DFT results

TaW2S2Se4 (P3m1), at 4 GPa by DFT (LDA) => density of states N(E) averaged over approximately EF ± 0.2 eV 0.309 states/eV per atom
IrSi2 (Fm-3m) by BEEF-vdW => V/N 15.6 Å³ per atom
rhombohedral Sc4RuPd2Zn (R-3m, No. 166) by PET-OMat-S (machine-learned potential) => ΔHf -0.70 eV per atom
tetragonal SrAgAs (I4_1md, No. 109) by hybrid DFT (HSE06) => V/N 25.7 Å³ per atom [experiment: SrAgAs (P63/mmc): volume = 24.55 Å³/atom (diffraction)]
rhombohedral ordered Hf0.6Zr0.4O2 (R-3m, No. 166) by DFT (PBEsol) => calculated electronic band gap 3.50 eV
triclinic C16H11ClO (P1, No. 1), uniaxial strain ∥ [010]: +2.25% by HISS => calculated electronic band gap 3.42 eV
triclinic Ag2HgGeSe2Te2 (P1, No. 1), P1 configuration, 67% heteroatomic pairs by vdW-DF-cx (remark: doubtful: it includes the strain energy of another functional's geometry) => total energy with respect to the C2-ordered phase 1.060 meV per atom
rhombohedral SrBi2SnO6 (R3, No. 146), (10-10) in-plane biaxial strain of -2.4% by DFT (r2SCAN) => V/N 15.9 Å³ per atom
monoclinic ZrPt2Se6 (C2/m, No. 12), (001) in-plane biaxial strain of +2.4% by rev-vdW-DF2 (remark: doubtful: the gap is so narrow that the bands may be inverted) => harmonic mean of the directional hole effective masses 0.375 m0
tetragonal WRhNi2 (I4/mmm, No. 139), (100) in-plane biaxial strain of -1.5% by DFT (PBEsol) (remark: doubtful: the average over energy may be far from the value at the Fermi level itself, and can even change the other way) => density of states N(E) averaged over approximately EF ± 0.2 eV 0.704 states/eV per atom
tetragonal Sr2CdPd4Sb3 (P-4m2, No. 115) by DFT (PBEsol) (remark: doubtful) => density of states N(E) averaged over approximately EF ± 0.2 eV 0.418 states/eV per atom
monoclinic FeCo3B4 (Pm, No. 6), uniaxial strain ∥ [010]: -0.75% by DFT (PBEsol) => V/N 7.5 Å³ per atom
tetragonal HgZn4S3Se2 (I-4m2, No. 119) by DFT (r2SCAN) => harmonic mean of the directional hole effective masses 0.362 m0
Ag4SnSiS2Te4 (Cm), +3.6% uniaxial strain along [010] by sX-LDA => calculated electronic band gap 0.65 eV
tetragonal Zr2PtSiGe (I4/m, No. 87), at the lattice parameters of Ti2PtSiGe by hybrid DFT (HSE06) => density of states N(E) averaged over approximately EF ± 0.4 eV 0.294 states/eV per atom
Zr3SSe3Te2 (P3m1), -1.2% biaxial strain in the (0001) plane by r2SCAN+D3(BJ) => out-of-plane strain ε⊥ for the (0001) orientation 0.553 %
SrYLuF8 (C2/m) by DFT (r2SCAN) (remark: doubtful: the cells may differ in a second way, such as a distortion that only some of them made, so their differences needn't come from the stated change) => total energy with respect to the C2-ordered phase -2.411 meV per atom
Ruddlesden–Popper Li2SrNb2O7 (I4/mmm, No. 139) by hybrid DFT (HSE06) => calculated electronic band gap 2.97 eV
L12 LaPd3 (Pm-3m) by PET-OMAD-S (machine-learned potential) => modulus of rigidity (Hill average) 114.4 GPa, VRH Young's modulus 295.3 GPa, elastic stiffness coefficient c11 309.6 GPa, elastic stiffness coefficient c12 197.4 GPa, elastic stiffness coefficient c44 183.7 GPa, Hill-averaged Poisson ratio 0.290
tetragonal MoGaOF2 (P4/mmm, No. 123) by MS0 => density of states N(E) averaged over approximately EF ± 0.2 eV 0.457 states/eV per atom, DOS spin polarization near EF -38.44 %
triclinic BaSrH2Br4 (P1, No. 1), P1 configuration, 58% heteroatomic pairs by DFT (LDA) (remark: doubtful: it includes the strain energy of another functional's geometry) => ΔHf -1.99 eV per atom
orthorhombic Zn7Cu (Fmmm, No. 69), (010) in-plane biaxial strain of -3% by DFT (r2SCAN) (remark: doubtful: the k-mesh, or the interpolation on it, may be too coarse) => density of states N(E) averaged over approximately EF ± 0.2 eV 0.272 states/eV per atom
rhombohedral FeNiF6 (R-3, No. 148) by MACE-MPA-0 (machine-learned potential) (remark: doubtful: it relaxed to a cell whose proportions differ from the given one's by over 8%) => V/N 14.4 Å³ per atom
W3GaC2 (P63/mmc) by SevenNet-0 (machine-learned potential) (remark: doubtful: it relaxed to a cell whose proportions differ from the given one's by over 8%) => min. optical phonon freq. at Γ (imag. as negative) 22.85 cm^-1